First-principles data

formula, symmetry, method, atomic volume [Å3/atom], lab value
lithium platinum oxide (Li5PtO6), C2/m, r²SCAN, 8.6, -
Si2H5Cl3, Cm, r2SCAN+D4, 20.0, -
BiAlIrO6, P-31c, r²SCAN, 12.1, -
TiSmO3Cl, C2/m, PBE, 15.9, volume 15.44 Å³/atom (diffraction)
sodium gallium telluride (NaGa3Te5), P1, HSEsol, 31.8, NaGa3Te5 (R32): volume 30.28 Å³/atom (diffraction)
palladium(II) disulfate (PdS2O7), P2_1, r2SCAN+rVV10, 13.6, -
Se4IBr, P1, rev-vdW-DF2, 29.1, -
Ti2Br, R-3m, HSE06+D3, 18.1, -
TiVMo intermetallic, Pnma, r²SCAN, 15.3, -
yttrium copper phosphide (Y2Cu4P5), I4/mmm, r²SCAN, 16.0, -
Sr2LuO2(BO3), Pm, HSE06, 14.4, -
titanium ruthenium fluoride (TiRuF6), R-3, r²SCAN, 13.1, -
MnPdHg8 intermetallic, I4/mmm, r²SCAN, 24.6, -
lanthanum nickel phosphide (La5Ni4P5), R-3m, PBE, 20.4, -
thallium copper telluride (TlCuTe), Pnma, r2SCAN+rVV10, 24.1, -
BaPt2Zn3, Cmcm, r²SCAN, 20.0, -